Simulation summary

With PET-MAD-S 1.6 (machine-learned potential), we obtain for CdZn3S4 (space group R3m) an atomic volume of 21 Å3/atom. Calculations on monoclinic Tl2Li3I5 (space group C2/m) with DFT-LDA (remark: doubtful: this method may have relaxed the cell to another structure than the given one) yield an atomic volume of 30 Å3/atom. With r2SCAN0, we obtain for rutile SnO2 an atomic volume of 12 Å3/atom. Experiment gives it a volume of 11.92 Å³/atom (diffraction). With HSE, we obtain for tetragonal IrS2 (space group P4_2/mnm) an atomic volume of 17 Å3/atom. When IrS2 (Pnma) is measured, the volume is 16.54 Å³/atom (diffraction). Calculations on orthorhombic Ba2Pt2SnSbGe4 (space group Amm2) with r²SCAN yield an atomic volume of 24 Å3/atom. Calculations on triclinic In3AuO6 (space group P-1) with r²SCAN yield an atomic volume of 12 Å3/atom. Calculations on rhombohedral GaSb (space group R-3m) with r²SCAN yield an atomic volume of 29 Å3/atom. With GGA-PBEsol, we obtain for hexagonal KCaCO3F (space group P-6m2) an atomic volume of 14 Å3/atom. When KCaCO3F (P-6m2) is measured, the volume is 14.34 Å³/atom (295 K, diffraction).